Formula; Symmetry; Case; measured; Functional; Volume [Å³ per atom]
palladium silicide; #225; +0.5% equibiaxial strain in (001); unstrained Pd2Si (P-62m): volume 13.94 Å³/atom (diffraction); BLYP; 16.7
Hg3CoGd8; #186; -; -; PBE+U; 27.8
CoPdSi4; #123; +2.25% equibiaxial strain in (001); -; PBEsol; 14.2
PbZn5; #155; -; -; PET-OMAD-S (machine-learned potential); 18.2
In3AlN4; #221; -; -; PBE; 12.0
SnGeS2; #123; -; -; r2SCAN; 22.2
Al4CuRu; #123; -; -; MACE-MPA-0 (machine-learned potential); 16.6
V2S5; I4/mmm; at 1.5 GPa; -; PET-OMat-S (machine-learned potential); 28.7